Task: estimate the PBE0 result for Al3AsP2 [P3m1, #156] (-1.5% [0001] uniaxial strain).
Answer: computed smallest direct gap 3.897 eV

Task: estimate the GW (G₀W₀@PBE) result for perovskite KMgF3 [Pm-3m] (+3% uniaxial strain along [110]).
Answer: computed smallest direct gap 11.46 eV

Q: What does HSE06@PBE give for AlB3N4 [Imm2, #44] (under 4.5 GPa)?
A: The computed smallest direct gap is 3.933 eV.

Measurements on unstrained GeSe (Pnma) find a smallest direct gap of 1.15 eV (single crystal, room-temperature absorption).
Task: estimate the GLLB-SC result for orthorhombic GeSe ((100)-plane biaxial strain: +1%).
Answer: computed smallest direct gap 1.769 eV

Task: estimate the GLLB-SC result for 1:2 ordered perovskite Ba3MgNb2O9 (under 2.5 GPa).
Answer: computed smallest direct gap 5.396 eV

In the lab, unstrained MgO (Fm-3m) shows a band gap of 7.7 eV (approximate).
Task: estimate the PBE+D4 result for magnesium oxide (MgO) [P63mc, #186] (fixed ZnO cell).
Answer: computed smallest direct gap 3.454 eV

Q: What does HSE06@PBE give for strontium hafnium oxide (SrHfO2) [R3m, #160]?
A: The computed smallest direct gap is 1.038 eV.

Task: estimate the DFT-PBEsol result for BaSr2Ti3O9 [P-3m1] (-0.5% biaxial strain in the (0001) plane).
Answer: computed smallest direct gap 2.029 eV

Task: estimate the AM05 result for ordered Al0.75In0.25P [Amm2, #38] (+2.25% [100] uniaxial strain).
Answer: computed smallest direct gap 1.462 eV

Task: estimate the DFT-HSE06 result for ordered Sc0.5Al1.5BN3 [P3m1, #156].
Answer: computed smallest direct gap 4.398 eV

Task: estimate the DFT-r2SCAN result for GeS4Se4Sn2Zr [C2, #5].
Answer: computed smallest direct gap 1.715 eV

In the lab, unstrained InN (P63mc) shows a band gap of 0.72 eV.
Q: What does DFT-HSE06 give for wurtzite InN [P63mc, #186] ((0001)-plane biaxial strain: -0.75%)?
A: The computed smallest direct gap is 0.730 eV.

Q: What does B3LYP give for yttrium indium aluminum nitride (Y2InAl2N5) [R3m, #160] (fixed Sc2InAl2N5 cell)?
A: The computed smallest direct gap is 2.492 eV.

Q: What does HSE06@PBE give for InNO4 [P3221] (-3% uniaxial strain along [11-20])?
A: The computed smallest direct gap is 3.837 eV.

Task: estimate the PBE+D3(BJ) result for ordered Hf0.5Ti0.5I4 [P2, #3].
Answer: computed smallest direct gap 1.101 eV

Task: estimate the DFT-PBE result for CaZnO2 [Cmmm].
Answer: computed smallest direct gap 1.994 eV

Task: estimate the PBE0@PBE result for a sheet of AgBP2S6 (biaxial in-plane strain ε = -1.5%).
Answer: computed smallest direct gap 3.071 eV

Q: What does SCAN give for MoSSe [P-6m2, #187]?
A: The computed smallest direct gap is 0.922 eV.

Q: What does PBE+D3(BJ) give for TiPtS4 [P2/m] (on the lattice of HfPtS4)?
A: The computed smallest direct gap is 0.497 eV.

Q: What does LDA (VWN) give for Ge2O5Sc2 [P-3m1, #164] (fixed Ge2Ga2O5 cell)?
A: The computed smallest direct gap is 0.524 eV.

Task: estimate the DFT-HSE06 result for ordered Cd0.5Hg0.5S [P-4m2, #115].
Answer: computed smallest direct gap 1.161 eV

Q: What does DFT-PBE give for ordered Hf0.5Zr0.5O2 [P4/mmm, #123]?
A: The computed smallest direct gap is 3.440 eV.

Task: estimate the LDA (VWN) result for AlBP2 [P3m1, #156].
Answer: computed smallest direct gap 1.240 eV

Q: What does WC give for ordered KCuSe0.5Te0.5 [P4mm, #99]?
A: The computed smallest direct gap is 0.410 eV.

Task: estimate the DFT-r2SCAN result for a sheet of titanium tungsten molybdenum sulfide (Ti2W2MoS10) (fixed Nb2W2MoS10 cell) (remark: doubtful: the gap is so narrow that the bands may be crossed or inverted).
Answer: computed smallest direct gap 0.181 eV

Q: What does DFT-PBEsol give for InO7ScSiTi [P1, #1] (fixed ScInGeSiO7 cell)?
A: The computed smallest direct gap is 3.485 eV.

Q: What does LDA (VWN) give for Ge3HfO8 [Immm, #71] (+0.75% [010] uniaxial strain)?
A: The computed smallest direct gap is 1.522 eV.

Task: estimate the LAK result for a sheet of Bi2GeSTe3 (+3% in-plane uniaxial strain perpendicular to the shortest lattice vector).
Answer: computed smallest direct gap 0.552 eV

Task: estimate the LAK result for stannite Cu2S4SnZn (-1.6% [001] uniaxial strain).
Answer: computed smallest direct gap 0.634 eV

Task: estimate the rSCAN result for GeSi5 [P3m1] (-2% biaxial strain in the (0001) plane).
Answer: computed smallest direct gap 1.356 eV

Task: estimate the WC result for lead zirconium oxide (PbZrO3) [Amm2, #38].
Answer: computed smallest direct gap 2.829 eV

Experiment gives unstrained O2Si (P42/mnm) an optical gap of 8.75 eV (single crystal, 290 K, optical absorption threshold).
Task: estimate the DFT-PBE result for O2Si [Ima2, #46] (sheared by +1.5% between the [001] and [100] axes).
Answer: computed smallest direct gap 5.805 eV